Compound & Space group & System & Method & Remark & Volume per atom [Å³/atom] & experiment \\
\hline
CeCuBi & F$\bar{4}$3m & - & DFT (r2SCAN) & - & 25.3 & - \\
CuNbO$_3$ & R$\bar{3}$c & - & SevenNet-0+D3(BJ) (machine-learned potential) & - & 11.2 & CuNbO3 (C2/m): volume = 13.54 Å³/atom (diffraction) \\
rutile-type ZrO2 & P42/mnm & - & DFT (PBEsol) & - & 12.6 & ZrO2 (P21/c): volume = 11.72 Å³/atom (diffraction) \\
NbP (niobium phosphide) & Fm$\bar{3}$m & - & DFT (PBE) & - & 16.4 & - \\
MgZn$_5$O$_6$ & Cm & - & DFT (PBE) & - & 12.4 & - \\
hexagonal close-packed nickel & - & - & PW91 & - & 10.9 & Ni (Fm-3m): volume = 10.94 Å³/atom (293 K, diffraction) \\
Sb$_2$S$_3$ (antimony sulfide) & R$\bar{3}$m & - & PBE+D3(BJ) & - & 23.6 & Sb2S3 (Pnma): volume = 24.38 Å³/atom (293 K, diffraction) \\
TaSiC2 & P3m1 & P3m1 order with 12% unlike pairs & DFT (PBE) & - & 12.4 & - \\
YScO$_3$ (yttrium scandate) & P6$_3$/mmc & - & DFT (PBEsol) & - & 13.3 & - \\
SrCaZr$_2$O$_6$ & P4mm & - & rigid-ion Morse (force field) & doubtful & 14.2 & - \\
Nb$_3$Ni$_{20}$C$_6$ & Fm$\bar{3}$m & - & DFT (PBE) & - & 10.0 & - \\
TaBiV2O10 & Pm & - & CHGNet 0.3.0 (machine-learned potential) & - & 14.3 & - \\
ScInAl$_2$N$_4$ & Pm & +1.5% biaxial strain in the (100) plane & SevenNet-l3i5+D3(BJ) (machine-learned potential) & - & 12.6 & - \\
WMo$_3$S$_3$Te$_5$ & Pm & - & rev-vdW-DF2 & - & 23.0 & - \\
Ga2AlN3 & P3m1 & P3m1 order with 17% unlike pairs & DFT (PBE) & - & 11.4 & - \\
Bi$_4$AsTe$_4$Cl & C2/m & -2% biaxial strain in the (100) plane & PBE+D3(BJ) & - & 30.7 & - \\
Sb$_2$Te$_3$ (antimony(III) telluride) & R$\bar{3}$m & at 6 GPa & r2SCAN+rVV10 & - & 29.1 & Sb2Te3 (R-3m) at ambient pressure: volume = 31.24 Å³/atom (diffraction) \\
CrMoO$_6$ & P2$_1$/m & -1.5% biaxial strain in the (001) plane & rev-vdW-DF2 & - & 12.2 & - \\
BaSc$_2$TiO$_6$ & R32 & - & PBE+U+D3(BJ)-ATM & - & 13.2 & - \\
NiAs-type nickel(II) telluride & - & - & DFT-LDA & - & 17.3 & volume = 18.15 Å³/atom (diffraction) \\
ordered Ge$_{0.75}$Si$_{0.25}$ & P3m1 & - & GFN1-xTB (tight binding) & - & 23.6 & - \\
TaRuO$_4$ & P2$_1$/c & - & DFT (PBEsol) & - & 10.1 & - \\
LiNbS$_2$ & P$\bar{6}$m2 & - & SevenNet-0 (machine-learned potential) & - & 16.0 & LiNbS2 (P63/mmc): volume = 15.49 Å³/atom (diffraction) \\
ordered CdSe$_{0.4}$Te$_{0.6}$ & R3m & - & DFT (PBE) & - & 33.7 & - \\